Simulation summary

Calculations on A15 niobium-tin (Pm-3n, no. 223) with r²SCAN yield a heat of formation of -0.22 eV/atom. Experiment gives NbSn0.3333 (alloy, Pm-3n) a formation enthalpy of -21.59 kJ/mol (298 K, Knudsen effusion mass spectrometry at high temperature).
Calculations on Hf3Si2 (P4/mbm, no. 127) with SOGGA yield a heat of formation of -0.93 eV/atom.
Calculations on LaNiGe (P63/mmc) with r2SCAN+rVV10 yield a heat of formation of -0.75 eV/atom.
With vdW-DF3-opt1, we obtain for LaY2Sc2 (P4/mbm) (remark: doubtful: it includes the strain energy of another functional's geometry) a heat of formation of 0.11 eV/atom.